Computed values

* GaP2 (Pa-3), in the unit cell of SiP2: r2SCAN+D3(BJ)-ATM+SOC (remark: doubtful) density of electronic states g(E) within roughly 0.4 eV on either side of the Fermi level 0.387 states/eV per atom
* Ti3C2Si (P63/mmc): HSE06 density of electronic states g(E) within roughly 0.4 eV on either side of the Fermi level 0.249 states/eV per atom
* Sr2GeTe5 (Cm): PBEsol density of electronic states g(E) within roughly 0.4 eV on either side of the Fermi level 0.214 states/eV per atom, largest normal-mode wavenumber at the simulation cell's Brillouin-zone center 186.0 cm-1
* HfPdSn (Cmcm): LDA density of electronic states g(E) within roughly 0.4 eV on either side of the Fermi level 0.621 states/eV per atom
* CuAuAg4 (C2/m): HISS density of electronic states g(E) within roughly 0.4 eV on either side of the Fermi level 0.216 states/eV per atom
* ordered Ta5Mo0.5W0.5 (C2/m), (001) in-plane biaxial strain of +1.5%, no out-of-plane cell relaxation: r2SCAN+D3(BJ)-ATM density of electronic states g(E) within roughly 0.4 eV on either side of the Fermi level 1.121 states/eV per atom
* MnFe5Al3 (Fmm2): PBEsol (remark: doubtful) density of electronic states g(E) within roughly 0.4 eV on either side of the Fermi level 0.869 states/eV per atom, electron spin polarization in an energy window around EF 1.21 %, GH 89.09 GPa, VRH-averaged elastic modulus E 229.6 GPa, largest normal-mode wavenumber at the simulation cell's Brillouin-zone center 388.5 cm-1, maximum atom-resolved spin moment 1.438 μB
* CoNi3Si8 (Pm-3m), uniaxially strained by -0.75% along [110]: HISS density of electronic states g(E) within roughly 0.4 eV on either side of the Fermi level 0.094 states/eV per atom
* spinel MgV2O4 (Fd-3m), uniaxially strained by -1.6% along [001]: MS-B86bl (remark: not the ground state) density of electronic states g(E) within roughly 0.4 eV on either side of the Fermi level 0.472 states/eV per atom, electron spin polarization in an energy window around EF 99.44 %, maximum atom-resolved spin moment 1.862 μB; vs lab value: MgV2O4 (Fd-3m): ordered moment 0.47 μB (for V, the component along c, at a low temperature, by neutron diffraction, on a single crystal)
* Ca2RuGa3 (R-3m): HSE06 density of electronic states g(E) within roughly 0.4 eV on either side of the Fermi level 0.446 states/eV per atom
* ordered YHf0.75Zr0.25Pb (C2/m), in the unit cell of Y4Hf3ZrSb4: r²SCAN density of electronic states g(E) within roughly 0.4 eV on either side of the Fermi level 1.040 states/eV per atom
* Sc6Bi2SbS3 (C2/m), uniaxially strained by -1.6% along [010]: HISS density of electronic states g(E) within roughly 0.4 eV on either side of the Fermi level 0.354 states/eV per atom, E(ε) − E(0) 2.020 meV/atom, uniaxial normal stress (compression negative) -1.917 GPa
* TiFeIrGa (F-43m): vdW-DF-C09 density of electronic states g(E) within roughly 0.4 eV on either side of the Fermi level 0.366 states/eV per atom
* TiPt3S6Te2 (P3m1): LDA density of electronic states g(E) within roughly 0.4 eV on either side of the Fermi level 0.693 states/eV per atom, maximum atom-resolved spin moment 0.000 μB
* Y2AgAu (Fm-3m): LDA density of electronic states g(E) within roughly 0.4 eV on either side of the Fermi level 0.731 states/eV per atom, mixing enthalpy with respect to Pm-3m YAg and Pm-3m YAu -7.501 meV/atom
* NbIr2Pt (P4/mmm): LDA (VWN) density of electronic states g(E) within roughly 0.4 eV on either side of the Fermi level 0.563 states/eV per atom
* Ga2Al4N3As3 (Cm), +1.6% uniaxial strain along [100], other dimensions held: LDA density of electronic states g(E) within roughly 0.4 eV on either side of the Fermi level 0.093 states/eV per atom, E(ε) − E(0) 1.940 meV/atom, uniaxial normal stress (compression negative) 2.221 GPa
* Ru3ZrSi2 (P-3m1): WC density of electronic states g(E) within roughly 0.4 eV on either side of the Fermi level 0.213 states/eV per atom
* Cr2Ni5Pt (I4/mmm): v2-sregTM density of electronic states g(E) within roughly 0.4 eV on either side of the Fermi level 1.152 states/eV per atom, maximum atom-resolved spin moment 2.532 μB
* ordered WS1.5Se0.5 (Imm2), in the unit cell of Sn2S3Se: r²SCAN density of electronic states g(E) within roughly 0.4 eV on either side of the Fermi level 0.533 states/eV per atom
* CaF2-type nickel disilicide: vdW-DF-cx density of electronic states g(E) within roughly 0.4 eV on either side of the Fermi level 0.272 states/eV per atom
* La2Rh4NiPdB2 (I4/mmm): HSE06 density of electronic states g(E) within roughly 0.4 eV on either side of the Fermi level 0.160 states/eV per atom, GH 61.15 GPa, VRH-averaged elastic modulus E 163.8 GPa, largest normal-mode wavenumber at the simulation cell's Brillouin-zone center 582.5 cm-1, mixing enthalpy with respect to P4/mmm LaRh2NiB and P4/mmm LaRh2PdB -0.505 meV/atom, νH 0.340
* Hf8Rh2AgAu (I4/mmm): r2SCAN+SOC density of electronic states g(E) within roughly 0.4 eV on either side of the Fermi level 0.573 states/eV per atom
* V3C2Si (P63/mmc): r2SCAN+SOC density of electronic states g(E) within roughly 0.4 eV on either side of the Fermi level 0.674 states/eV per atom